Computed values

Calculations on Pd2PSb2I (P21) with vdW-DF yield a mean density of states in a window of roughly ±0.4 eV centred on E_F of 0.433 states/eV per atom.
Calculations on cobalt nickel oxide (CoNi3O4) (P2/m) (-0.75% uniaxial strain along [100]) with PBE+U yield a net magnetization of 0.12 μB/atom.
When unstrained SrTe (Fm-3m) is measured, the smallest direct gap is 3.6 eV (optical spectroscopy). Calculations on rock-salt SrTe (Fm-3m) (+1% uniaxial strain along [111]) with GW (G₀W₀@PBE) yield a calculated electronic band gap of 2.89 eV.
Calculations on lead titanium zirconium oxide (Pb2TiZrO6) (I4mm) with PW91 yield a calculated minimum vertical band gap of 2.604 eV.